Simulation summary

With r2SCAN meta-GGA, we obtain for Sr(N3)2 (Fddd) a volume of 15 Å³/atom.
Calculations on Hf2Au (I4/mmm) with BLYP yield a lattice constant a of 3.295 Å and a lattice constant c of 11.860 Å. In experiments on Hf2Au (I4/mmm), a = 3.231, c = 11.606 Å (C11b).
With r²SCAN0, we obtain for Mg3Sb2 (P-3m1) a lattice constant a of 4.556 Å and a lattice constant c of 7.201 Å. When Mg3Sb2 (P-3m1) is measured, a = 4.55, c = 7.22 Å (powder X-ray diffraction).
Calculations on K2SO4 (Pnma) with r²SCANh yield a lattice constant a of 7.445 Å, a lattice constant b of 5.733 Å and a lattice constant c of 10.022 Å. Measurements on it find a = 7.423, b = 5.722, c = 10 Å (50 K, diffraction, on the paper's own axes).
With vdW-DF2, we obtain for Ce3Al (P6_3/mmc) a volume of 30 Å³/atom. When Ce3Al (P63/mmc) is measured, the volume is 29.27 Å³/atom (diffraction).
Calculations on half-Heusler TiNiSn (F-43m) with HSE06 hybrid DFT yield an isotropic shear modulus of 77.0 GPa, an isotropic Young's modulus of 195 GPa, an isotropic Poisson's ratio of 0.269, an elastic constant C11 of 248 GPa, an elastic constant C12 of 88.0 GPa and an elastic constant C13 of 88.0 GPa. Experimentally, TiNiSn (F-43m) has a shear modulus of 67.5 GPa (half-Heusler, isotropic polycrystal, printed as c44, RUS), a Young's modulus of 171.6 GPa (half-Heusler, polycrystal, RUS) and a Poisson's ratio of 0.271 (half-Heusler, polycrystal, hot-pressed).
Calculations on trigonal LiNbO3 with vdW-DF2 yield a bulk modulus of 105 GPa. In the lab, it shows a bulk modulus of 115.4 GPa (single crystal, 298 K, constant E, Reuss value from measured single-crystal elastic constants).
Calculations on half-Heusler ErPdBi with rev-vdW-DF2 yield a volume of 24 Å³/atom.
Calculations on Ag2MoI4O14 (C2/c) (on the r2SCAN structure) with r²SCANh yield a calculated least direct gap of 3.03 eV.
Calculations on NiSO4 (Cmcm) with RPBE yield a lattice constant a of 5.262 Å, a lattice constant b of 8.092 Å and a lattice constant c of 6.603 Å. Experimentally, NiSO4 (Cmcm) has a = 5.155, b = 7.842, c = 6.338 Å (diffraction, on the paper's own axes).
Calculations on EuSe2 (I4/mcm) (r2SCAN+rVV10 optimized structure) with mBJ yield a calculated band gap of 0.0 eV.
Calculations on Ba3Er2P4S16 (Pbcn) with DFT-LDA yield a lattice constant a of 18.595 Å, a lattice constant b of 10.020 Å and a lattice constant c of 12.302 Å. Experiment gives it a = 19.078, b = 10.241, c = 12.568 Å (293 K, diffraction, on the paper's own axes).
Calculations on Cs2MgGe3Se8 (P2_12_12_1) with AM05 yield a lattice constant a of 7.731 Å, a lattice constant b of 13.867 Å and a lattice constant c of 17.895 Å. Measurements on it find a = 7.663, b = 12.724, c = 17.772 Å (293 K, diffraction, on the paper's own axes).
With r²SCAN+D4, we obtain for Zr2SnC MAX phase (P6_3/mmc) an isotropic shear modulus of 88.2 GPa, an isotropic Young's modulus of 218 GPa, an isotropic Poisson's ratio of 0.238, an elastic constant C11 of 244 GPa, an elastic constant C12 of 69.2 GPa and an elastic constant C13 of 93.9 GPa. In the lab, it shows a Young's modulus of 178 GPa (211 MAX phase).
With vdW-DF-cx, we obtain for K3YF6 (P2_1/c) an energy of formation of -3.4 eV/atom.
Calculations on 1T-PtS2 with r²SCAN0 yield a calculated band gap of 2.8 eV. Measurements on it find a band gap of 0.95 eV.